First-principles data

tetragonal Sr<sub>2</sub>MgH<sub>2</sub>S<sub>2</sub> [I4/mmm] | DFT-HSE06 | net magnetic moment μ: 0.00 Bohr magnetons per atom
tetragonal Ti<sub>4</sub>Hg<sub>4</sub>Zn<sub>3</sub> [I4/mmm] | DFT-r2SCAN | heat of formation: -0.10 eV atom⁻¹
monoclinic Li<sub>3</sub>GeTeSe<sub>2</sub> [P2<sub>1</sub>/c] | r²SCAN+rVV10 | bulk modulus: 24 GPa
AgAu7Be4O16 [C2/m] | r²SCAN+rVV10 | shear modulus G: 54 GPa | elastic modulus: 142 GPa
TlCrS2 [R-3m], (0001) surface, another cut | r²SCAN+rVV10 | E<sub>surf</sub>: 0.77 J m-2
K3Co12Sn2As34 [C2/m] | DFT-r2SCAN | density ρ: 6.88 g/cm³ | decomposition energy ΔE<sub>d</sub> (compound minus competing phases): 33 meV atom⁻¹ | cohesive energy of the solid: 3.49 eV atom⁻¹ | total DOS at the Fermi energy: 0.21 per eV per atom
Sr3GaN3 [P63/m] | DFT-r2SCAN | volume: 19.2 Å³/atom; vs experimental value: volume 19.25 Å³/atom (235 K, diffraction)
trigonal Ni<sub>2</sub>Ga<sub>2</sub>Ge [P-3m1], (10-10) slab, spin-restricted | DFT-r2SCAN | electron work function: 4.46 eV
orthorhombic Ti<sub>2</sub>O<sub>3</sub> [Fddd] | r²SCAN+U | volume: 11.1 Å³/atom; vs experimental value: Ti2O3 (R-3c): volume 10.53 Å³/atom (diffraction)
cubic Pb<sub>3</sub>SnTe<sub>4</sub> [Pm-3m] | r²SCAN+rVV10 | heat of formation: -0.43 eV atom⁻¹
orthorhombic Sb2Se3 [Pnma] | r²SCAN+rVV10 | heat of formation: -0.29 eV atom⁻¹; vs experimental value: formation enthalpy -30.5 kcal/mol (298 K, high-temperature calorimetry)
trigonal ScHf<sub>3</sub>N<sub>4</sub> [P-3m1] | DFT-r2SCAN | bulk modulus: 259 GPa
tetragonal Sr<sub>2</sub>ZnO<sub>2</sub>Cl<sub>2</sub> [I4/mmm] | DFT-r2SCAN | density ρ: 4.52 g/cm³ | decomposition energy ΔE<sub>d</sub> (compound minus competing phases): 11 meV atom⁻¹ | cohesive energy of the solid: 4.47 eV atom⁻¹
cubic Li<sub>2</sub>HgBr<sub>4</sub> [Fd-3m], (100) slab | HSE06, as a correction to r²SCAN+rVV10 | ionization energy (HSE06): 7.96 eV | HSE06 electron affinity: 5.09 eV
LiSiB [P63mc] | DFT-r2SCAN | volume: 10.3 Å³/atom
orthorhombic Cs<sub>2</sub>NdTbTe<sub>4</sub> [Pmma] | DFT-HSE06 (remark: 4f levels left out) | calculated band-gap energy: 1.97 eV
CsCl-type RuSi, elements: metals | DFT-r2SCAN | formation energy of the most stable exchange antisite pair: 3.76 eV
tetragonal PbMg<sub>2</sub>O<sub>4</sub> [P4<sub>1</sub>22], (001) slab | DFT-r2SCAN | E<sub>surf</sub>: 1.15 J m-2
Cd3SiO5 [P4/nmm], neutral O vacancy, O-rich | DFT-r2SCAN | E<sub>f</sub>: 2.91 eV
stannite-type Cu<sub>2</sub>ZnSnS<sub>4</sub> | r²SCANh | calculated band-gap energy: 1.06 eV
orthorhombic TiMnSi<sub>2</sub> [Pbam], (110) slab | DFT-r2SCAN | electron work function: 4.16 eV
trigonal Cu<sub>2</sub>SiS<sub>3</sub> [P3<sub>1</sub>] | DFT-HSE06 | calculated band-gap energy: 2.25 eV; vs experimental value: Cu2SiS3 (phase not stated): band gap 2.56 eV
monoclinic Y<sub>2</sub>SiO<sub>5</sub> [P2<sub>1</sub>/c] | DFT-r2SCAN | self-trapping energy for holes: 0.96 eV | depth of the hole polaron level: 2.61 eV
orthorhombic CuAlSn<sub>2</sub>P<sub>4</sub> [Pmn2<sub>1</sub>], (010) slab, slab: large | the study of adsorption in HSE06+D4 (starting from r²SCAN+rVV10's structures) | E<sub>ads</sub> of CO (HSE06+D4): -0.64 eV